Computed values

Compound	Symmetry	Case	Theory	Remark	Magnetic moment [Bohr magnetons per atom]	experiment
VSnS4	P2/m	-	LDA	-	0.11	-
Mn2FeNi	P4/mmm	-1.5% uniaxial strain along [110]	PBE	-	1.90	-
CsCl-type GdCd	Pm-3m	on the lattice of CaCd	PBE	-	3.78	-
CrFeBi2	P-3m1	on the lattice of CrFeSb2	PBEsol	-	0.68	-
RuCoPtNi	Pmm2	-	PBE	-	0.32	-
BiVSe4	P-6m2	-	HSE06	-	0.17	-
Sr3Eu2Ga9	R-3m	-	PBE+U	-	0.00	-
MnFePdPt	Pmm2	-	WC	not the ground state	1.82	-
L21 MnCo2Ge	-	-	r2SCAN	-	1.25	saturation moment per atom 1.245 μB (5 K, SQUID magnetometry)
Fe4CoO5	I4/mmm	-	PBEsol	-	1.90	-
VS2	-	sheet	MS2	-	0.33	-
Mn3Zn5O8	Cm	-	r2SCAN	-	0.31	-
Co3Ag	P-6m2	-	PBE	-	1.21	-
FeCo2Ni	P4/mmm	-0.5% biaxial strain in the (100) plane	PBE	-	1.59	-
Fe3Co2Pt	P2/m	+1.5% biaxial strain in the (001) plane, other dimensions held	PBE	-	2.00	-
CoPd	R-3m	-1% uniaxial strain along [0001]	RPBE	-	1.07	unstrained CoPd (phase not stated): saturation moment per atom 1.16 μB